Ga3Zn3Hf [R-3m]; PET-MAD-S 1.6 (machine-learned potential); heat of formation: -0.18 eV per atom
Li9Mg2ZnO3 [P-3m1]; DFT-PBEsol; density of states within about 0.4 eV of the Fermi energy: 0.395 states/eV per atom
Cd2Mg2CsAs3 [Pmmm]; DFT-r2SCAN; cell volume per atom: 27.5 Å3/atom
CrSi [P213], -1.5% biaxial strain in the (111) plane; DFT-PBEsol; density of states within about 0.2 eV of the Fermi energy: 1.027 states/eV per atom; energy relative to the unstrained structure: 7.775 meV/atom; average in-plane stress (tensile positive): -7.151 GPa
GaCuBeSe3 [Cc], +0.5% biaxial strain in the (001) plane; DFT-PBEsol; me*: 0.12 m0
C2F6Zn [P2_1/c], at 2 GPa; DSH; theoretical bandgap energy: 10.59 eV
Bi2InAu2 [P6_3/mmc]; PET-OMAD-S (machine-learned potential); cell volume per atom: 25.8 Å3/atom
Ga5RhU [P4/mmm]; DFT-PBEsol; cell volume per atom: 17.3 Å3/atom
ordered In0.5Al0.5P0.75Sb0.25 [R3m]; MACE-MPA-0 (machine-learned potential); C44: 23.45 GPa; ν_VRH: 0.333; calculated Vickers hardness (empirical relation): 3.991 GPa; longitudinal wave velocity of the polycrystalline aggregate: 5.085 km/s; transverse wave speed cT in a polycrystalline solid: 2.547 km/s; θD from the mean sound velocity: 289.4 K
GaBP2 [R3m]; DFT-PBEsol; cell volume per atom: 15.6 Å3/atom
Sr2OTe [P4/nmm], at 4 GPa; MS2; absorption edge at α = 10 μm⁻¹: 3.299 eV; optical reflectivity at a wavelength of 589 nm: 17.96 %; RI at 589 nm: 2.471; k at 589 nm: 0.002; RI at 193 nm: 1.983; k at 193 nm: 1.710
Ni2RuInC [P4/mmm]; DFT-HSE06; incompressibility: 228 GPa
pyrite-type zinc peroxide, +1.5% uniaxial strain along [111]; PET-MAD-S 1.6+D3(BJ) (machine-learned potential); cell volume per atom: 9.6 Å3/atom
C4H6 [C2/m], -2.25% biaxial strain in the (001) plane, other dimensions held; HSE06+D3(BJ); me*: 0.64 m0
Sn5Fe5Zr4Er [R3m]; DFT-PBE; cell volume per atom: 20.8 Å3/atom
Sn2Ga4FeSc2 [I4/mmm], +1.5% biaxial strain in the (001) plane; DFT-r2SCAN; density of states within about 0.2 eV of the Fermi energy: 0.245 states/eV per atom; energy relative to the unstrained structure: 4.171 meV/atom; average in-plane stress (tensile positive): 2.283 GPa
ZnCu2Sr2O2Se2 [I4/mmm]; DFT-PBEsol; heat of formation: -1.48 eV per atom
VNbWRu3 [P4mm], +0.8% biaxial strain in the (001) plane; PET-MAD-S 1.6 (machine-learned potential); energy relative to the unstrained structure: 2.132 meV/atom; average in-plane stress (tensile positive): 2.830 GPa
CoCaS2O8 [C2/m], +1% uniaxial strain along [100], other dimensions held; DFT-r2SCAN; net magnetization: 0.25 μB/atom
Al4AgPt2Co [Pmmm]; DFT-PBEsol; cell volume per atom: 14.0 Å3/atom
In7Te [Fm-3m], -1.6% uniaxial strain along [111]; DFT-HSE06 (remark: doubtful); density of states within about 0.2 eV of the Fermi energy: 0.394 states/eV per atom
Sn5S2SeTe2 [I4mm]; PET-MAD-S 1.6 (machine-learned potential) (remark: without LO-TO splitting); top zone-centre optical mode: 226 1/cm
Ga4In3Sb3As4 [R3m], -3% biaxial strain in the (10-10) plane; DFT-PBEsol; cell volume per atom: 26.6 Å3/atom
Mo4VNb [P2_1/m], +2.4% biaxial strain in the (001) plane, other dimensions held; DFT-HSE06; theoretical bandgap energy: 0.00 eV
SnIrSe4 [P2/m]; rVV10; density of states within about 0.2 eV of the Fermi energy: 0.453 states/eV per atom; Voigt–Reuss–Hill shear modulus: 27.12 GPa; modulus of elasticity (Hill average): 69.68 GPa; ν_VRH: 0.285; longitudinal wave velocity of the polycrystalline aggregate: 3.489 km/s; transverse wave speed cT in a polycrystalline solid: 1.915 km/s
C9H5N [P-1], -0.75% biaxial strain in the (001) plane; rVV10; cell volume per atom: 10.7 Å3/atom [expt.: unstrained C9H5N (P-1): volume 11.28 Å³/atom (120 K, diffraction)]
WRuNi2 [I4/mmm]; DFT-HSE06; theoretical bandgap energy: 0.00 eV
Al3Ni2Co [P-3m1]; DFT-PBEsol; density of states within about 0.2 eV of the Fermi energy: 0.650 states/eV per atom; Voigt–Reuss–Hill shear modulus: 69.00 GPa; modulus of elasticity (Hill average): 183.4 GPa; C11: 323.6 GPa; C12: 125.7 GPa; C13: 88.04 GPa
Cu2MgSiS4 [Pmn2_1], -0.5% biaxial strain in the (001) plane; DFT-PBEsol; hole effective mass (harmonic mean over directions): 0.744 m0; energy relative to the unstrained structure: 0.468 meV/atom; average in-plane stress (tensile positive): -0.722 GPa
Nb4Ta5 [Fmmm], -0.75% uniaxial strain along [010]; r²SCAN+SOC; theoretical bandgap energy: 0.00 eV
beta-manganese pyrovanadate [C2/m], -1.6% biaxial strain in the (001) plane; DFT-HSE06; net magnetization: 0.91 μB/atom
InAlS3 [Pm-3m]; DFT-r2SCAN; cell volume per atom: 20.1 Å3/atom